Crystal  Space group  Functional  Remark  Result  experiment
AlAuTe2  P3m1  PET-OMat-S (machine-learned potential)  -  isotropic shear modulus μ (Hill approximation) 9.54 GPa; VRH-averaged elastic modulus E 26.62 GPa; elastic constant C11 59.01 GPa; elastic constant C12 49.63 GPa; elastic constant C13 22.22 GPa; elastic constant C33 74.84 GPa  -
SnSi2S5O  P1  MACE-MPA-0 (machine-learned potential)  -  isotropic shear modulus μ (Hill approximation) 15.94 GPa; VRH-averaged elastic modulus E 40.41 GPa; maximum phonon frequency at Γ (simulation cell) 881.2 1/cm; mixing enthalpy with respect to C2 SnSi2O6 and C2 SnSi2S6 18.34 meV atom⁻¹; isotropic Poisson ratio (VRH) 0.268; longitudinal sound speed in the polycrystalline material 4.245 km s⁻¹  -
NiFe2CrTi4  R3m  PET-OMat-S (machine-learned potential)  -  isotropic shear modulus μ (Hill approximation) 66.64 GPa; VRH-averaged elastic modulus E 176.5 GPa; elastic constant C11 249.7 GPa; elastic constant C12 121.4 GPa; elastic constant C13 130.6 GPa; elastic constant C33 243.6 GPa  -
SbTaO4  Pc  MACE-MPA-0 (machine-learned potential)  -  isotropic shear modulus μ (Hill approximation) 45.13 GPa; VRH-averaged elastic modulus E 112.7 GPa; maximum phonon frequency at Γ (simulation cell) 743.2 1/cm; isotropic Poisson ratio (VRH) 0.249; longitudinal sound speed in the polycrystalline material 4.310 km s⁻¹; polycrystalline transverse sound velocity 2.493 km s⁻¹  -
MoTiN2  P-6m2  MACE-MPA-0 (machine-learned potential)  -  isotropic shear modulus μ (Hill approximation) 140.6 GPa; VRH-averaged elastic modulus E 371.5 GPa; elastic constant C11 580.6 GPa; elastic constant C12 240.0 GPa; elastic constant C13 189.9 GPa; elastic constant C33 723.7 GPa  -
BeAl2O4 (beryllium aluminium oxide)  P21/m  MACE-MPA-0 (machine-learned potential)  -  isotropic shear modulus μ (Hill approximation) 67.77 GPa; VRH-averaged elastic modulus E 177.7 GPa; maximum phonon frequency at Γ (simulation cell) 874.3 1/cm; isotropic Poisson ratio (VRH) 0.311; longitudinal sound speed in the polycrystalline material 9.347 km s⁻¹; polycrystalline transverse sound velocity 4.894 km s⁻¹  BeAl2O4 (Pnma): Poisson's ratio 0.3; BeAl2O4 (chrysoberyl, Pnma): Young's modulus 470 GPa (single crystal, approximate value); BeAl2O4 (olivine, Pnma): shear modulus 158.58 GPa (298 K, Hill average from single-crystal constants, ultrasonic pulse), longitudinal speed of sound 11.011 km/s (298 K, Hill average from single-crystal constants, ultrasonic pulse), transverse speed of sound 6.529 km/s (298 K, Hill average from single-crystal constants, ultrasonic pulse)
Ge (germanium)  -  DFT-PBE  -  isotropic shear modulus μ (Hill approximation) 43.29 GPa; VRH-averaged elastic modulus E 104.3 GPa; elastic constant C11 102.8 GPa; elastic constant C12 36.75 GPa; elastic constant C44 51.88 GPa; isotropic Poisson ratio (VRH) 0.204  shear modulus 54.8 GPa, Young's modulus 138 GPa, C11 128.53 GPa (single crystal, 293 K, high purity), C12 48.8 GPa (diamond structure, elastic wave velocity), C44 66.66 GPa (single crystal, 298 K), Poisson's ratio 0.278 (close to -s12/s11, cube-axis value)
Co2PtAl  Pmmm  PET-OMat-S (machine-learned potential)  -  isotropic shear modulus μ (Hill approximation) 73.16 GPa; VRH-averaged elastic modulus E 192.4 GPa; isotropic Poisson ratio (VRH) 0.315; longitudinal sound speed in the polycrystalline material 4.949 km s⁻¹; polycrystalline transverse sound velocity 2.573 km s⁻¹; θ_D from the mean sound velocity 366.8 K  -
W2NbSi6  C2/m  PET-OMAD-S (machine-learned potential)  -  isotropic shear modulus μ (Hill approximation) 148.3 GPa; VRH-averaged elastic modulus E 355.2 GPa  -
AlIn2P2Sb  P-3m1  PET-MAD-S 1.6 (machine-learned potential)  -  isotropic shear modulus μ (Hill approximation) 25.39 GPa; VRH-averaged elastic modulus E 68.03 GPa; elastic constant C11 117.5 GPa; elastic constant C12 56.67 GPa; elastic constant C13 51.14 GPa; elastic constant C33 90.91 GPa  -
In3Y5O12  P1  DFT-PBEsol  -  isotropic shear modulus μ (Hill approximation) 60.50 GPa; VRH-averaged elastic modulus E 160.5 GPa; maximum phonon frequency at Γ (simulation cell) 578.5 1/cm; mixing enthalpy with respect to Pbcn In2O3 and Pbcn Y2O3 6.146 meV atom⁻¹; isotropic Poisson ratio (VRH) 0.327; longitudinal sound speed in the polycrystalline material 6.169 km s⁻¹  -
ordered ZnSe0.2Te0.8  I-4  PET-MAD-S 1.6 (machine-learned potential)  -  isotropic shear modulus μ (Hill approximation) 25.11 GPa; VRH-averaged elastic modulus E 64.32 GPa; elastic constant C11 76.70 GPa; elastic constant C12 32.06 GPa; elastic constant C13 38.07 GPa; elastic constant C33 70.49 GPa  -
3C-carborundum  -  DFT (r2SCAN)  -  isotropic shear modulus μ (Hill approximation) 204.5 GPa; VRH-averaged elastic modulus E 471.8 GPa; elastic constant C11 414.3 GPa; elastic constant C12 133.4 GPa; elastic constant C44 263.1 GPa; isotropic Poisson ratio (VRH) 0.154  shear modulus 192 GPa (zinc blende (3C, beta), quoted earlier experiment), Young's modulus 440 GPa (3C), C11 395 GPa (3C, single crystal), C12 142 GPa (zinc blende (3C, beta), quoted earlier experiment), C44 256 GPa (cubic), Poisson's ratio 0.14 (3C (β))
NiPdCo  I4mm  MACE-MPA-0 (machine-learned potential)  -  isotropic shear modulus μ (Hill approximation) 87.68 GPa; VRH-averaged elastic modulus E 227.3 GPa; elastic constant C11 313.7 GPa; elastic constant C12 88.88 GPa; elastic constant C13 152.0 GPa; elastic constant C33 260.5 GPa  -
Al5Ni3  P4/mmm  EAM (force field)  doubtful: it relaxed to a cell whose proportions differ from the given one's by over 8%  isotropic shear modulus μ (Hill approximation) 36.98 GPa; VRH-averaged elastic modulus E 97.71 GPa; elastic constant C11 124.8 GPa; elastic constant C12 74.14 GPa; elastic constant C13 75.37 GPa; elastic constant C33 119.7 GPa  -
Al2GaIn2Sb5  R3m  PET-MAD-S 1.6 (machine-learned potential)  -  isotropic shear modulus μ (Hill approximation) 24.09 GPa; VRH-averaged elastic modulus E 61.66 GPa; elastic constant C11 82.81 GPa; elastic constant C12 30.11 GPa; elastic constant C13 25.74 GPa; elastic constant C33 91.51 GPa  -
GaIn5Sb6  Pm  PET-OMat-S (machine-learned potential)  -  isotropic shear modulus μ (Hill approximation) 17.83 GPa; VRH-averaged elastic modulus E 46.56 GPa  -
TiMg2SiO6  R3  DFT-PBEsol  -  isotropic shear modulus μ (Hill approximation) 118.8 GPa; VRH-averaged elastic modulus E 299.0 GPa; maximum phonon frequency at Γ (simulation cell) 805.5 1/cm; mixing enthalpy with respect to R3c MgSiO3 and R3c MgTiO3 -4.378 meV atom⁻¹; isotropic Poisson ratio (VRH) 0.258; longitudinal sound speed in the polycrystalline material 9.618 km s⁻¹  -
PbSnF4  P4/mmm  DFT-PBE  -  isotropic shear modulus μ (Hill approximation) 20.41 GPa; VRH-averaged elastic modulus E 56.34 GPa; isotropic Poisson ratio (VRH) 0.381; longitudinal sound speed in the polycrystalline material 4.047 km s⁻¹; polycrystalline transverse sound velocity 1.777 km s⁻¹; θ_D from the mean sound velocity 231.3 K  -
K2Na2HCl3  I4/mmm  MACE-MPA-0 (machine-learned potential)  -  isotropic shear modulus μ (Hill approximation) 10.27 GPa; VRH-averaged elastic modulus E 25.75 GPa; maximum phonon frequency at Γ (simulation cell) 808.8 1/cm; isotropic Poisson ratio (VRH) 0.254; longitudinal sound speed in the polycrystalline material 4.127 km s⁻¹; polycrystalline transverse sound velocity 2.370 km s⁻¹  -
MoFeAs2  Pmn21  PET-OMat-S (machine-learned potential)  -  isotropic shear modulus μ (Hill approximation) 67.93 GPa; VRH-averaged elastic modulus E 174.5 GPa; isotropic Poisson ratio (VRH) 0.285; longitudinal sound speed in the polycrystalline material 5.287 km s⁻¹; polycrystalline transverse sound velocity 2.901 km s⁻¹; θ_D from the mean sound velocity 386.1 K  -
ordered Si0.375Ge0.625  P-43m  PET-OMat-S (machine-learned potential)  -  isotropic shear modulus μ (Hill approximation) 50.70 GPa; VRH-averaged elastic modulus E 122.1 GPa; enthalpy of mixing ΔH_mix with respect to pure Fd-3m silicon and Fd-3m germanium 22.04 meV atom⁻¹; isotropic Poisson ratio (VRH) 0.204; calculated Vickers hardness (empirical relation) 7.656 GPa; longitudinal sound speed in the polycrystalline material 5.735 km s⁻¹  -
cubic cadmium monosulfide  F-43m  PBEsol+D3(BJ)  -  isotropic shear modulus μ (Hill approximation) 16.45 GPa; VRH-averaged elastic modulus E 45.67 GPa; elastic constant C11 80.74 GPa; elastic constant C12 62.06 GPa; elastic constant C44 24.01 GPa; isotropic Poisson ratio (VRH) 0.389  CdS (P63mc): shear modulus 15 GPa, Young's modulus 45 GPa; CdS (hexagonal, P63mc): Poisson's ratio 0.38 (polycrystal, 293 K)
ordered Zr0.5Ti0.5Si  P21/m  PET-MAD-S 1.6 (machine-learned potential)  -  isotropic shear modulus μ (Hill approximation) 93.66 GPa; VRH-averaged elastic modulus E 227.8 GPa  -